DFT results

## KNa$_{2}$BiBr$_{6}$ (#146)
WC results
calculated smallest direct gap: 3.646 eV

## WCoPt (Imm2)
r²SCAN results
calculated band gap E$_{g}$: 0.00 eV

## InNiF6 (R-3), +3% uniaxial strain along [0001]
r²SCAN results
lowest q = 0 optical phonon frequency ν$_{opt}$ (minus sign if imaginary): 135.4 cm-1

## Y$_{2}$ScInN$_{4}$ (#123), ε$_{biax}$ = +1.5% in the (001) plane
r2SCAN+D3(BJ) results
average volume per atom: 13.6 Å3/atom

## InGa$_{2}$NPAs (#1)
r²SCAN results
mass density: 5.415 g/cm3
mean nearest-neighbour (NN) spacing: 2.164 Å
unit-cell edge length a: 6.479 Å
lattice parameter b: 6.492 Å
c: 6.609 Å
average nearest-neighbor distance for gallium atoms: 2.041 Å

## Sc$_{2}$AgGa$_{3}$ (#156)
HSE results
average volume per atom: 18.5 Å3/atom

## WMoGe2Si2 (Cm)
BEEF-vdW results
remark: doubtful: it includes the strain energy of another functional's geometry
formation energy: -0.17 eV atom⁻¹

## MgCo$_{3}$Mn$_{6}$O$_{16}$ (#156)
BEEF-vdW results
remark: not the ground state
formation energy: -1.63 eV atom⁻¹

## YSc$_{5}$Al$_{4}$ (#123)
PET-OMat-S (machine-learned potential) results
formation energy: -0.35 eV atom⁻¹

## Sc$_{3}$Pd$_{2}$Ni (#123)
HSE results
remark: without LO-TO splitting
highest phonon wavenumber at q = 0 (without LO–TO splitting): 263 cm-1

## TiTa$_{4}$Mo (#12), uniaxial strain ∥ [100]: -1.5%
r2SCAN+D3(BJ)-ATM+SOC results
DOS within ~0.2 eV of E$_{F}$: 1.204 states/eV per atom
strain energy E$_{s}$: 2.151 meV per atom
uniaxial tensile stress (negative in compression): -2.681 GPa

## Al$_{2}$BP$_{3}$ (#44), ε$_{biax}$ = +0.75% in the (001) plane
r²SCAN results
strain energy E$_{s}$: 1.096 meV per atom
average of the two in-plane principal stresses (tension taken as positive): 1.379 GPa

## NaBrCl$_{2}$ (#166)
PET-MAD-S 1.6 (machine-learned potential) results
remark: doubtful: it relaxed to a cell whose proportions differ from the given one's by over 8%
lowest q = 0 optical phonon frequency ν$_{opt}$ (minus sign if imaginary): -80.81 cm-1

## MnIrPtAl (#216)
r2SCAN+rVV10 results
DOS within ~0.2 eV of E$_{F}$: 0.312 states/eV per atom
mean Fermi speed: 5.874 10⁵ m/s
spin polarization P close to the Fermi level: 26.16 %
largest on-site spin moment: 3.978 μB

## palladium(II) selenite (#11), ε$_{biax}$ = -2.4% in the (001) plane
r2SCAN+rVV10 results
average volume per atom: 14.7 Å3/atom
observed: unstrained PdSeO3 (P21/m): volume 15.14 Å³/atom (193 K, diffraction)

## Hf$_{2}$VW (#225)
r²SCAN results
remark: doubtful
DOS within ~0.2 eV of E$_{F}$: 1.101 states/eV per atom
largest on-site spin moment: 2.441 μB

## CdBePH (#156)
GGA-PBEsol results
formation energy: 0.06 eV atom⁻¹

## NSe (C2/c), at 0.5 GPa
r2SCAN+D3(BJ) results
unit-cell edge length a: 9.580 Å
lattice parameter b: 9.636 Å
c: 6.331 Å
mass density: 4.363 g/cm3
mean nearest-neighbour (NN) spacing: 1.786 Å
shortest bond length from N to its first coordination sphere: 1.784 Å
observed: NSe (monoclinic, C2/c) at ambient pressure: density 4.2 g/cm³; NSe (C2/c): a = 9.65, b = 9.73, c = 6.47 Å (on the paper's own axes)

## SrLa$_{2}$O$_{2}$F$_{4}$ (#139)
GGA-PBEsol results
average volume per atom: 14.5 Å3/atom

## LaRhGe (#109)
r²SCAN results
mass density: 7.688 g/cm3
mean nearest-neighbour (NN) spacing: 2.663 Å
unit-cell edge length a: 4.384 Å
c: 14.14 Å
average Rh-site bond length (3 nearest neighbors): 2.447 Å

## W3SiGe5 (C2), +5.4% shear strain between [001] and [010]
HISS+SOC results
calculated band gap E$_{g}$: 0.00 eV

## ReNbB$_{2}$ (#38)
RPA@r2SCAN results
formation energy: -0.48 eV atom⁻¹

## Lu2Ag2Se3S (Cm), at 2 GPa
r2SCAN0 results
calculated band gap E$_{g}$: 3.56 eV

## Mg$_{2}$V$_{2}$I$_{3}$Br$_{5}$ (#8)
r2SCAN+D3(BJ)-ATM results
remark: not the ground state; doubtful
electron effective mass: 1.52 mₑ